{"formula": "Ca2Fe2As2N", "sg": "C2/m", "xc": "DFT-r2SCAN", "K0 [GPa]": 70}
{"formula": "SrBrCl", "sg": "P2_1/m", "xc": "r2SCAN + SOC", "r2SCAN Eg w/ SOC [eV]": 5.61}
{"formula": "CsLiYCl5", "sg": "C2/c", "xc": "r2SCAN+rVV10", "effective mass of holes normal to the (100) plane [m0]": 6.0, "hole mass along the b-axis [m0]": 12, "hole effective mass along the c axis [m0]": 44}
{"formula": "Li6ZnI8", "sg": "Fm-3m", "xc": "r2SCAN+rVV10", "average net Bader charge per Li atom [e]": 0.91, "average net Bader charge per Zn atom [e]": 0.91, "average net Bader charge per I atom [e]": -0.79}
{"formula": "YPt4CuGa2", "sg": "R-3m", "xc": "DFT-r2SCAN", "R at λ = 450 nm [%]": 52, "R at λ = 550 nm [%]": 60, "R at λ = 633 nm [%]": 64, "R at λ = 650 nm [%]": 64}
{"formula": "CoNi3", "sg": "I4/mmm", "xc": "DFT-r2SCAN", "remark": "metallic, and in good metals electrons carry most of the heat", "bulk/shear modulus ratio": 2.23, "P-wave velocity VP [km s⁻¹]": 6.16, "transverse sound velocity [km s⁻¹]": 3.27, "average acoustic velocity [km s⁻¹]": 3.65, "TD [K]": 496, "κph,min [W m-1 K-1]": 1.5}
{"formula": "TlNd(SeO4)2", "sg": "C2/m", "xc": "r2SCAN shifted to the HSE06 gap", "refractive index in the long-wavelength limit": 1.71, "ε_inf": 2.93, "refractive index at 589 nm": 1.74, "double refraction at long wavelengths": 0.042, "birefringence at 589 nm": 0.044, "reciprocal dispersive power": 40}
{"formula": "Ca2SiTe4", "sg": "Pnma", "xc": "r2SCAN+rVV10", "average net Bader charge per Ca atom [e]": 1.48, "average net Bader charge per Si atom [e]": 0.98, "average net Bader charge per Te atom [e]": -0.98}
{"formula": "Lu2Ni12As7", "sg": "P-6", "xc": "DFT-r2SCAN", "average volume of lutetium atoms by Bader partitioning [Å³]": 13.9, "average volume of nickel atoms by Bader partitioning [Å³]": 11.5, "average volume of arsenic atoms by Bader partitioning [Å³]": 16.4}
{"formula": "Te3Se", "sg": "P4/mmm", "xc": "r2SCAN+rVV10", "imaginary part of the interband dielectric function at 0.5 eV": 110, "imaginary part of the interband dielectric function at 0.75 eV": 26, "imaginary part of the interband dielectric function at 1 eV": 14, "imaginary part of the interband dielectric function at 1.25 eV": 6.8, "imaginary part of the interband dielectric function at 1.5 eV": 4.2, "imaginary part of the interband dielectric function at 2 eV": 1.6}
{"formula": "LuY15O24", "sg": "C2", "xc": "DFT-r2SCAN", "electron effective mass [m0]": 0.57}
{"formula": "CaLa2In3Te6", "sg": "C2/m", "xc": "r2SCAN+rVV10", "magnitude of the La quadrupole coupling constant [MHz]": 2.32, "highest zero-field quadrupole resonance frequency of the La nuclei [MHz]": 0.456}
{"formula": "Rb7NbAs4", "sg": "Pmn2_1", "xc": "r2SCAN+rVV10", "average net Bader charge per Rb atom [e]": 0.72, "average net Bader charge per Nb atom [e]": 1.33, "average net Bader charge per As atom [e]": -1.59}
{"formula": "HfS3", "sg": "P21/m", "measured": "band gap = 1.95 eV", "xc": "DFT-HSE06", "theoretical electronic band gap [eV]": 1.97}
{"formula": "Sr4CuZnW2O12", "sg": "P4/m", "xc": "r2SCAN+U", "magnitude of the Cu spin magnetic moment with spin-orbit coupling [μ_B]": 0.75}
{"formula": "Ho2Ni2Sn", "sg": "P4/mbm", "xc": "DFT-r2SCAN", "Ni-site Vzz [×10²¹ V/m²]": 8.06, "asymmetry parameter of the electric field gradient at Ni": 0.28, "magnitude of the Ni quadrupole coupling constant [MHz]": 31.6, "highest zero-field quadrupole resonance frequency of the Ni nuclei [MHz]": 16.0, "Sn-site Vzz [×10²¹ V/m²]": 10.2, "asymmetry parameter of the electric field gradient at Sn": 0.00}
{"formula": "Cs6Cr2O7", "sg": "P2_1/c", "xc": "DFT-r2SCAN", "asymptotic Curie temperature [K]": -180}
{"formula": "TlRaIO6", "sg": "P312", "xc": "r2SCAN shifted to the HSE06 gap", "direct absorption onset at α = 1 μm⁻¹ [eV]": 3.89, "theoretical onset energy in excess of the band gap Eg [eV]": 0.76, "direct absorption onset at α = 10 μm⁻¹ [eV]": 4.53, "589 nm absorption coefficient due to k-conserving transitions [per μm]": 0.00, "maximum theoretical PV efficiency for a 0.5-micrometer-thick absorber (direct absorption only) [%]": 0.6}
{"formula": "HfZrRhIr", "sg": "F-43m", "xc": "DFT-r2SCAN", "formation energy per atom [eV/atom]": -0.90}
{"formula": "GdPdAl", "sg": "Pnma", "xc": "DFT-r2SCAN", "C11 [GPa]": 137, "C12 [GPa]": 70.0, "C13 [GPa]": 80.6, "C22 [GPa]": 151, "C23 [GPa]": 85.6, "C33 [GPa]": 135}
{"formula": "C6H4CaN2O5", "sg": "P2_1/c", "xc": "r2SCAN+rVV10", "C44 [GPa]": 19.9, "C55 [GPa]": 8.1, "C66 [GPa]": 5.5, "C15 [GPa]": 5.2, "C25 [GPa]": 5.8, "C35 [GPa]": 18.1}
{"formula": "ScHf2Zr3N6", "sg": "C2/m", "xc": "DFT-r2SCAN", "average volume of scandium atoms by Bader partitioning [Å³]": 8.7, "average volume of hafnium atoms by Bader partitioning [Å³]": 10.9, "average volume of zirconium atoms by Bader partitioning [Å³]": 11.7, "average volume of nitrogen atoms by Bader partitioning [Å³]": 12.6}
{"formula": "C12H10BiCl3N2", "sg": "P-1", "xc": "r2SCAN+rVV10", "K0 [GPa]": 20}
{"formula": "K5AgCl6", "sg": "C2/m", "xc": "r2SCAN+rVV10", "K 3p PDOS per atom integrated over occupied states": 6.0, "band center ε_3p − E_VBM of occupied K states [eV]": -11.97, "Ag 4d PDOS per atom integrated over occupied states": 10, "band center ε_4d − E_VBM of occupied Ag states [eV]": -1.22, "Cl 3p PDOS per atom integrated over occupied states": 5.8, "band center ε_3p − E_VBM of occupied Cl states [eV]": -1.79}
{"formula": "W2NiIr9", "sg": "P4/mmm", "xc": "DFT-r2SCAN", "average net Bader charge per W atom [e]": 1.38, "average net Bader charge per Ni atom [e]": 0.39, "average net Bader charge per Ir atom [e]": -0.35}
{"formula": "RuIrGaAl", "sg": "F-43m", "xc": "DFT-r2SCAN", "volume per atom [A^3/atom]": 13.4}
{"formula": "langasite-type La3Zn3Ge2SbO14", "xc": "DFT-r2SCAN", "La 5d PDOS per atom integrated over occupied states": 1.1, "band center ε_5d − E_VBM of occupied La states [eV]": -2.69, "La 4f PDOS per atom integrated over occupied states": 0.2, "band center ε_4f − E_VBM of occupied La states [eV]": -1.83, "Zn 3d PDOS per atom integrated over occupied states": 9.9, "band center ε_3d − E_VBM of occupied Zn states [eV]": -3.86}
{"formula": "MgSn2Te4", "sg": "C2/m", "xc": "r2SCAN+rVV10", "average net Bader charge per Mg atom [e]": 1.62, "average net Bader charge per Sn atom [e]": 0.68, "average net Bader charge per Te atom [e]": -0.75}
{"formula": "La2PdInO6", "sg": "P2_1/c", "xc": "DFT-r2SCAN", "average spin moment per Pd atom including induced moments [μ_B]": 1}
{"formula": "CaIrAsO6", "sg": "P-31c", "xc": "DFT-r2SCAN", "linear pressure coefficient of Eg [meV/GPa]": -5.6, "theoretical ∂Eg/∂(ln V) [eV]": 0.61, "theoretical derivative of the smallest direct gap with respect to ln V [eV]": 0.41, "d ln M/d ln V": 0.10, "bulk modulus [GPa]": 108}
{"formula": "V6Si5", "sg": "Ibam", "measured": "V6Si5 (Ti6Ge5 type, Immm): density = 5.09 g/cm³", "xc": "DFT-r2SCAN", "modulus of elasticity in shear [GPa]": 131, "E [GPa]": 315, "Poisson's ratio σ": 0.21, "ρ [g/cm3]": 5.21, "bulk modulus [GPa]": 178, "A^U": 0.09}
{"formula": "Sr2PuCl8", "sg": "C2/m", "xc": "r2SCAN+U", "volume per atom [A^3/atom]": 29.8}